First-principles data

crystal, symmetry, case, theory, remark, calculated energy band gap [eV], lab value
AlGa2SbAs2, P3m1, +3% biaxial strain in the (10-10) plane, HSE, "doubtful: the step to a band edge, which was taken from another method's bands, may not hold here", 0.00, -
HfO2, Pbca, -, PBEsol0, -, 6.66, HfO2 (phase not stated): band gap = 5.55 eV
cubic perovskite potassium magnesium fluoride, Pm3̄m, -, r²SCAN, -, 7.88, -
cubic magnesium stannide, -, at a pressure of 8 GPa, r²SCAN, -, 0.27, "Mg2Sn (antifluorite, Fm-3m) at ambient pressure: band gap = 0.33 eV (0 K)"
Pb₆Zn₂S₃Se₅, Pm, -, HSE06@PBE, -, 1.08, -
ZrHfO₄, P2₁, -, TPSS, -, 3.92, -
orthorhombic ruthenium diboride, -, "+2% strain along [001], no Poisson relaxation", r²SCAN, -, 0.00, "unstrained RuB2 (Pmmn): band gap = 0 eV (a metal, no gap)"
GaBNP, P6̄m2, -, LDA (VWN), -, 0.72, -
BiSmCuO₄, I4mm, uniaxial strain ε = +2.4% along [100], GGA-PBEsol, -, 0.00, -
AlBNSb, Pmm2, on the lattice of AlBNAs, GGA-PBEsol, -, 0.00, -
InGaO₃, P6₃/mmc, -, PBE0@PBE, -, 3.55, "InGaO3 (β-Ga2O3 type, C2/m): band gap = 3.3 eV (approximate)"
CsAuAgCl₃, Ama2, "(001)-plane biaxial strain: +3.6%, cell clamped out of plane", GGA-PBE, -, 2.06, -
V₁₂AlSn₃, Pmmm, at a pressure of 20 GPa, GGA-PBE, -, 0.00, -
willemite-II silicon nitride, -, (001) plane strained biaxially by -1%, PBE+D3, -, 4.10, unstrained Si3N4 (amorphous): band gap = 5.0 eV (298 K)
W₃MoO₁₂, Amm2, uniaxial strain ε = -1.2% along [010], PBE0@PBE, -, 2.60, -
Fe₂Rh₃In, P3̄m1, -, GGA-PBEsol, -, 0.00, -
Ba₂LaTaO₆, Fm3̄m, -, HSE06@PBE, -, 5.24, -
BaCaTi₂O₆, I4̄2m, -, HSE, -, 3.54, -
Sc₂AsPO₈, I4̄m2, uniaxial strain ε = +3% along [100], optB88-vdW, -, 3.76, -
sodium alanate, I4̄m2, -, HSE06@PBE, -, 3.19, -
Ag3LiS2, Ibam, -, GGA-PBEsol, -, 1.39, -
Ge3SiO8, P2/m, -, GGA-PBEsol, -, 2.07, -
IrPt, R3̄m, -, LDA, -, 0.00, -
GaInN₂, P4/mmm, -, GGA-PBEsol, -, 0.00, "In0.5Ga0.5N (alloy, wurtzite, P63mc): band gap = 1.75 eV (film, 295 K, optical absorption)"
BiFeS3, R3m, at 2 GPa, GGA-PBEsol, -, 0.00, -
GeSnC2, R3m, "+2.4% uniaxial strain along [0001], other dimensions held", GGA-PBE, -, 0.00, -
niobium phosphide, Fm3̄m, -, SCAN, -, 0.00, "NbP (I41md): band gap = 0 eV (a metal, no gap)"
GaSbTe₃, Cc, -, PBE0, -, 1.76, -
HfSnSe₄, R3̄m, at a pressure of 6 GPa, LAK, -, 0.00, -
Sc4AlN5, R-3m, -2.4% biaxial strain in the (0001) plane, GGA-PBEsol, doubtful: the gap is so narrow that the bands may be crossed or inverted, 0.02, -
SiGe₇, Pmm2, (001) plane strained biaxially by +1%, mBJ, -, 0.44, -
PdNiSi, F-43m, -, LDA, -, 0.00, -